First-principles data

Experiment gives PtSc2 (Pnma) a volume of 20.24 Å³/atom (diffraction). Calculations on PtSc2 in Pnma, no. 62 with r2SCAN yield a volume of 20.3 Å³ per atom.

Calculations on MoSi2-type PdTi2 in I4/mmm, no. 139 with r2SCAN+DMFT at 600 K with a fixed double counting, paramagnetic yield a paramagnet's gap by DMFT of 0.0 eV, a mass enhancement by DMFT of 1.10, an electronic heat capacity coefficient γ by DMFT, per formula unit of 4.6 mJ/(mol K²), a largest instantaneous local moment along one axis by DMFT of 1.63 μB and a paramagnet's largest lasting local moment along one axis by DMFT of 0.10 μB.

Calculations on Mg2Rh3Si in R-3m, no. 166 with r2SCAN yield a formation energy of -0.60 eV per atom.

With r2SCAN+U, we obtain for Fe21O23 in P1, no. 1 a shear modulus of 65 GPa and a Young's modulus of 173 GPa.

With PBEsol+DMFT at 600 K with a fixed double counting, we obtain for HfMn in Pm-3m, no. 221 a magnetic ions' share of the states at the poorer edge of the gap by DMFT, taken as 0 if there is no gap or a wide band sets it of 0.00 % and a mean lasting moment of the Mn atoms by DMFT of 1.18 μB.

With PBEsol+DMFT at 600 K with J = 0.4 eV and a fixed double counting, paramagnetic, we obtain for Al9Fe3Y in C2/m, no. 12 (j: 0.4, double counting: fixed, bands: pbesol, kelvin: 600) a paramagnet's gap by DMFT of 0.0 eV, a mass enhancement by DMFT of 1.66, an electronic heat capacity coefficient γ by DMFT, per formula unit of 64.5 mJ/(mol K²), a paramagnet's largest lasting local moment along one axis by DMFT of 0.60 μB and a largest instantaneous local moment along one axis by DMFT of 1.66 μB.

As measured, CaAl2O4 (P21/c) has a density of 2.98 g/cm³ (printed as relative density). Calculations on CaAl2O4 in P21 with r2SCAN yield a density of 2.94 g/cm³, an energy above competing phases of 15 meV/atom and a cohesive energy of 6.26 eV/atom.

With r2SCAN, we obtain for Al2Ca5 in R-3m, no. 166 a shear modulus of 19 GPa and a Young's modulus of 46 GPa.

Calculations on the (11-1) face of AsGdO3 in P21/c, no. 14 with r2SCAN (remark: perhaps lowered by a distortion) yield a surface energy of 0.85 J/m².

Calculations on murdochite-type MnNi6O8 in Fm-3m, no. 225 with r2SCAN+U yield a largest atomic moment of 2.66 μB and a lead of parallel spins over the best other order of -93.3 meV per magnetic atom.

Calculations on Fe3NNi in Pm-3m, no. 221 with r2SCAN yield a volume of 10.7 Å³ per atom.

With r2SCAN+rVV10, we obtain for the (010) surface of Sr2P4O12·6H2O in P-1 an ionization potential of 7.12 eV.

Calculations on the (110) face of ordered HgGeAs1.5P0.5 in C2, no. 5 with r2SCAN yield a surface energy of 0.53 J/m².

Calculations on Ni5Si in Cmmm, no. 65 with r2SCAN+rVV10 yield a bulk modulus of 235 GPa.

With HSE06, we obtain for F6Se in R-3, no. 148 a calculated band gap of 7.05 eV.

With r2SCAN+U, we obtain for Mg4O5V in I4/mmm, no. 139 a net magnetic moment of 0.00 μB per atom.

With r2SCAN+U, we obtain for the (100) face of CrGeO6Sb in P-421m, no. 113 a surface energy of 1.33 J/m².

Measurements on AlCuO2 (R-3m) find a bulk modulus of 200 GPa (high-pressure X-ray diffraction). With r2SCAN+U, we obtain for 2H delafossite AlCuO2 a bulk modulus of 185 GPa.

Calculations on the (118) surface of Sc4AuCd3 in P4/mmm with r2SCAN (remark: perhaps lowered by a distortion) yield a surface energy of 1.30 J/m².

Calculations on CuKLa2Se4 in Cmcm, no. 63 with r2SCAN+rVV10 yield a shear modulus of 22 GPa and a Young's modulus of 57 GPa.

With r2SCAN+rVV10, we obtain for the (10-1) face of BiMo2O10 in P21/m, no. 11 an ionization potential of 6.91 eV.

Calculations on the (05-54) face of GeNTi6 in R-3m, no. 166 with r2SCAN yield a work function of 3.45 eV.

With r2SCAN, we obtain for Co3Si in P63/mmc, no. 194 (no spin) a bulk modulus of 276 GPa.

Calculations on thortveitite-type Ge2O7Sc2 with r2SCAN yield a density of 4.19 g/cm³, an energy above competing phases of 17 meV/atom and a cohesive energy of 5.97 eV/atom.

Calculations on the (131) face of CuO4Ru in Cmmm, no. 65 with r2SCAN yield a work function of 6.32 eV.

With HSE06, we obtain for CdMg5O6 in C2/m, no. 12 a calculated least direct gap of 5.01 eV and a calculated band gap with spin-orbit coupling of 4.55 eV.

Calculations on the (110) surface of CsKTe3 in Cmc21 with r2SCAN yield an ionization potential of 4.51 eV.

Calculations on Mg2GeSiN4 in Pc with AFQMC on cohesion (against r2SCAN) yield a correction by AFQMC to the cohesive energy of 0.04 eV per atom.

Calculations on Cd2HgSSe2 in Cmc21, no. 36 with G0W0 from HSE06 yield a least direct gap by G0W0 from HSE06 of 1.55 eV and an excess of the least direct gap over the band gap by G0W0 from HSE06 of 0.00 eV.

As measured, NaC6H3O4N2·2H2O (P-1) has a volume of 10.24 Å³/atom (295 K, diffraction). With r2SCAN, we obtain for NaC6H3O4N2·2H2O in P-1 a volume of 10.1 Å³ per atom.

Calculations on BaInAlTe4 in I222 with r2SCAN+rVV10 yield a density of 5.17 g/cm³, an energy above competing phases of 14 meV/atom and a cohesive energy of 3.66 eV/atom.

With r2SCAN+rVV10, we obtain for BaF5La in C2/c, no. 15 a calculated band gap of 7.53 eV.